With B3LYP, we obtain for CH7N7O4 (space group No. 7) (+1.5% biaxial strain in the (001) plane, other dimensions held) a calculated band gap Eg of 4.23 eV. With PBEsol, we obtain for Hf2NiPdRh4 (space group No. 65) a heat of formation of -0.73 eV per atom. With PBEsol, we obtain for MgO5Si2 (space group No. 63) a volume of 9.5 Å³/atom. Calculations on Mg2O8V3 (space group No. 12) with PBEsol yield an electronic DOS in a window of about ±0.4 eV centered on the Fermi energy of 0.379 states/eV per atom, a spin polarisation of the electronic states near the Fermi level of 48.09 % and a largest local spin magnetic moment μ_spin of 0.799 μB. With PBEsol, we obtain for Au2CuIn (space group No. 139) a heat of formation of -0.10 eV per atom. In experiments on P2Pt (Pa-3), a = 5.69 Å (C2 (pyrite type), diffraction) and the density is 9.25 g/cm³ (pyrite type, 298 K). With r2SCAN, we obtain for pyrite-type P2Pt (space group No. 205) a unit-cell parameter a of 5.722 Å, a density of 9.111 g/cc and a nearest-neighbor distance averaged over all atoms of 2.252 Å. With r²SCAN+D3(BJ), we obtain for AlGaIn2Se6 (space group No. 160) a volume of 25.4 Å³/atom. Calculations on BiTe (space group No. 225) with OFR2 (remark: doubtful) yield an electronic DOS in a window of about ±0.2 eV centered on the Fermi energy of 0.812 states/eV per atom. With PBEsol, we obtain for Br4ClInTl2 (space group No. 107) a volume of 34.8 Å³/atom. With WC, we obtain for Fe2Si (space group No. 189) (at 1.5 GPa) a calculated band gap Eg of 0.00 eV. Calculations on anti-CdI2-type CTa2 with r2SCAN (remark: doubtful) yield an average electron speed at the Fermi level of 4.567 10⁵ m/s. With PBEsol, we obtain for IrNi3Ti4 (space group No. 166) (+1.6% biaxial strain in the (0001) plane, other dimensions held) an electronic DOS in a window of about ±0.2 eV centered on the Fermi energy of 1.285 states/eV per atom, a ΔE vs. the undeformed cell of 9.030 meV per atom and an average in-plane stress (tensile positive) of 6.312 GPa. Calculations on Cl2Cs2F4Hf (space group No. 12) with r2SCAN yield a Debye temperature (elastic) of 128.0 K. Measurements on In2O3 (R-3c) find a volume of 12.61 Å³/atom (diffraction). Calculations on In2O3 (space group No. 62) with PBEsol yield a volume of 11.9 Å³/atom. Calculations on C4F4N4SSe3Sn4 (space group No. 6) (-0.75% biaxial strain in the (001) plane) with HSE06 yield a calculated smallest valence-to-conduction band gap at the same k-point of 3.613 eV. In experiments on unstrained O5SiY2 (C2/c), the optical gap is 6.69 eV (8 K). With HSE06, we obtain for X2-O5SiY2 (space group No. 15) (+1.5% biaxial strain in the (010) plane, other dimensions held) a calculated smallest valence-to-conduction band gap at the same k-point of 6.391 eV. With LDA, we obtain for SeTe7Zn8 (space group No. 25) a calculated smallest valence-to-conduction band gap at the same k-point of 0.800 eV. Calculations on O6SnV2 (space group No. 162) (spins alternating (11-20) planes) with TM yield a net spin moment of 0.00 μ_B/atom. Calculations on La2YSnSb (space group Pmc21) with PET-MAD-S 1.6 (machine-learned potential) yield a heat of formation of -1.05 eV per atom. With r2SCAN, we obtain for CuFe2O8Sr3 (space group No. 47) a volume of 12.0 Å³/atom. With PET-OMat-S (machine-learned potential), we obtain for AgFe2Ti3 (space group No. 123) a bulk elastic modulus of 140 GPa. With r2SCAN, we obtain for Cs2CuF6Rb (space group No. 225) a net spin moment of 0.20 μ_B/atom. With r2SCAN, we obtain for Hf2Si4TaV (space group No. 47) a unit-cell parameter a of 3.650 Å, a b of 4.581 Å, a unit-cell edge length c of 7.534 Å, a density of 9.243 g/cc, a nearest-neighbor distance averaged over all atoms of 2.588 Å and a min. V–1NN distance of 2.530 Å. With r2SCAN, we obtain for MoN5Nb3Zr (space group No. 44) an electronic DOS in a window of about ±0.2 eV centered on the Fermi energy of 0.322 states/eV per atom.